Crystal & System & lab value & Functional & Volume per atom [Å³ per atom] \\
\hline
wurtzite cadmium oxide & (112̄0) biaxial strain, ε = +2% & unstrained CdO (Fm-3m): volume 12.94 Å³/atom (diffraction) & DFT-PBEsol & 16.5 \\